Simulation summary

A15 V3Au, uniaxial [110] strain of +2% by r2SCAN meta-GGA => volume per atom 14 Å^3/atom; vs expt.: unstrained V3Au (Pm-3m): volume 15.57 Å³/atom (diffraction)
LaCuGe (P-6m2, No. 187) by DFT (PBEsol) => volume per atom 21 Å^3/atom
rocksalt tin telluride by PET-MAD-S 1.6 (machine-learned potential) => volume per atom 33 Å^3/atom; vs expt.: volume 31.45 Å³/atom (diffraction)
Mn3P (Cmcm), -0.8% uniaxial strain along [010] by MACE-MPA-0 (machine-learned potential) => volume per atom 12 Å^3/atom; vs expt.: unstrained Mn3P (I-4): volume 12.13 Å³/atom (diffraction)
Ca2Ge3O8 (C2/m, No. 12) by SevenNet-l3i5 (machine-learned potential) => volume per atom 12 Å^3/atom
Pt4In3Tl (Fmmm) by optPBE-vdW => volume per atom 19 Å^3/atom
MoNb2Si3Ge3 (C2, No. 5) by HSE06 hybrid DFT => volume per atom 15 Å^3/atom
L12 NbRu3 (Pm-3m, No. 221), uniaxial [110] strain of -1.2% by DFT (PBEsol) => volume per atom 14 Å^3/atom